{"formula": "CaGeF6", "sg": "Fm-3m", "case": "keeping the CaTiF6 lattice", "xc": "DFT-r2SCAN", "theoretical minimum vertical band gap [eV]": 6.934}
{"formula": "thortveitite-type zinc pyrophosphate", "xc": "HISS", "theoretical minimum vertical band gap [eV]": 7.785}
{"formula": "ScAlCO", "sg": "P63mc", "case": "under uniaxial strain of -1.6% in the [1-100] direction", "xc": "GLLB-SC", "theoretical minimum vertical band gap [eV]": 3.522}
{"formula": "LiInSe2", "sg": "P-4m2", "measured": "LiInSe2 (Pna21): band gap 2.86 eV", "xc": "DFT-HSE06", "theoretical minimum vertical band gap [eV]": 2.204, "hole eff. mass (directional harmonic avg.) [m_0]": 0.480}
{"formula": "beryllium oxide (BeO)", "sg": "Pm-3n", "measured": "BeO (P63mc): band gap 10.59 eV (ground-state structure, not zinc-blende)", "xc": "DFT-HSE06", "theoretical minimum vertical band gap [eV]": 7.044}
{"formula": "La6MoO12", "sg": "R-3", "case": "at 8 GPa", "xc": "HSEsol", "theoretical minimum vertical band gap [eV]": 3.664}
{"formula": "magnesium aluminum niobium oxide Mg2AlNbO6", "sg": "I4/m", "xc": "DD-r2SCANH+SOC", "theoretical minimum vertical band gap [eV]": 6.156}
{"formula": "CuSc3N2S2", "sg": "P-4m2", "case": "keeping the CuIn3N2S2 lattice", "xc": "LAK", "theoretical minimum vertical band gap [eV]": 1.190}
{"formula": "cesium strontium fluoride Cs2SrF4", "sg": "I4/mmm", "xc": "r2SCAN+rVV10+SOC", "theoretical minimum vertical band gap [eV]": 6.473}
{"formula": "rock-salt BaO", "sg": "Fm-3m", "case": "at 2 GPa", "measured": "BaO (NaCl type, Fm-3m) at ambient pressure: smallest direct gap 3.98 eV (single crystal, 2 K, direct gap at X point)", "xc": "PBEsol+SOC", "theoretical minimum vertical band gap [eV]": 1.801}
{"formula": "copper silver gallium bromide CuAgGa2Br8", "sg": "C2", "case": "under 6 GPa", "xc": "DFT-HSE06", "theoretical minimum vertical band gap [eV]": 3.450}
{"formula": "RbCdP", "sg": "P4/nmm", "case": "on the lattice of KCdP", "xc": "DFT-PBEsol", "theoretical minimum vertical band gap [eV]": 0.641}
{"formula": "cesium silver sulfide CsAgS", "sg": "P-6m2", "case": "keeping the RbAgS lattice", "xc": "DFT-r2SCAN", "theoretical minimum vertical band gap [eV]": 1.187}
{"formula": "silver lithium lanthanum phosphide AgLi2LaP2", "sg": "P-3m1", "case": "under uniaxial strain of -3% in the [0001] direction", "xc": "evGW0@r2SCAN", "theoretical minimum vertical band gap [eV]": 0.725}
{"formula": "BaAl2SiSe6", "sg": "P1", "case": "+2.4% biaxial strain in the (010) plane", "xc": "r2SCANh", "theoretical minimum vertical band gap [eV]": 3.619}
{"formula": "potassium hexafluorotantalate (KTaF6)", "sg": "R-3m", "xc": "DFT-HSE06", "theoretical minimum vertical band gap [eV]": 8.445}
{"formula": "LiO4Cl", "sg": "I-42m", "xc": "DFT-HSE06", "remark": "doubtful: it relaxed to a cell whose proportions differ from the given one's by over 8%", "theoretical minimum vertical band gap [eV]": 8.828}
{"formula": "InAl2As2P", "sg": "P3m1", "xc": "DFT-HSE06", "theoretical minimum vertical band gap [eV]": 1.711}
{"formula": "YSI", "sg": "R-3m", "xc": "DD-RSH-CAM", "theoretical minimum vertical band gap [eV]": 4.294}
{"formula": "β-sodium azide", "case": "R3m before relaxation", "xc": "WC", "theoretical minimum vertical band gap [eV]": 4.493}
{"formula": "lead tin selenide Pb3SnSe4", "sg": "R-3m", "xc": "DFT-HSE06", "theoretical minimum vertical band gap [eV]": 0.478}
{"formula": "SrO", "sg": "P63mc", "case": "on the lattice of BaO", "measured": "unstrained SrO (phase not stated): smallest direct gap 5.79 eV (2 K, at X)", "xc": "DFT-HSE06", "theoretical minimum vertical band gap [eV]": 3.475}
{"formula": "MgMoN2", "sg": "P63/mmc", "xc": "WC", "theoretical minimum vertical band gap [eV]": 1.619}
{"formula": "cubic BAs", "sg": "F-43m", "measured": "smallest direct gap 4.12 eV (298 K, ellipsometry)", "xc": "PBEsol+D3", "theoretical minimum vertical band gap [eV]": 3.343}
{"formula": "Sc5Ga3N8", "sg": "P4mm", "xc": "DD-RSH-CAM", "theoretical minimum vertical band gap [eV]": 1.697}
{"formula": "SrCaPb2O6", "sg": "Pmc21", "xc": "SOGGA11", "theoretical minimum vertical band gap [eV]": 1.355}
{"formula": "PbZn3Se3Te", "sg": "P3m1", "xc": "BEEF-vdW", "theoretical minimum vertical band gap [eV]": 0.944}
{"formula": "orthorhombic barium titanate", "measured": "BaTiO3 (P4mm): smallest direct gap 3.05 eV (298 K, optical absorption)", "xc": "B3PW91", "theoretical minimum vertical band gap [eV]": 4.461}
{"formula": "RbK3S2", "sg": "P-4m2", "case": "on the lattice of CsK3S2", "xc": "DFT-HSE06", "theoretical minimum vertical band gap [eV]": 3.061}
{"formula": "ordered Zr0.5Ti0.5O2", "sg": "C2", "case": "(001) in-plane biaxial strain of +3%", "measured": "unstrained Zr0.5Ti0.5O2 (alloy, Pbcn): band gap 3.65 eV (diffuse reflectance at room temperature)", "xc": "DD-PBE0", "theoretical minimum vertical band gap [eV]": 5.329}
{"formula": "ordered Na1.5Li0.5SrO2", "sg": "Cm", "case": "(100) in-plane biaxial strain of -2%", "xc": "DFT-r2SCAN", "theoretical minimum vertical band gap [eV]": 3.527}
{"formula": "NaSc2BiO6", "sg": "R3", "xc": "revPBE0+SOC", "theoretical minimum vertical band gap [eV]": 4.279, "GH [GPa]": 60.41, "Young's modulus E in the Hill approximation [GPa]": 155.6, "C11 [GPa]": 223.6, "C12 [GPa]": 100.6, "C13 [GPa]": 67.65}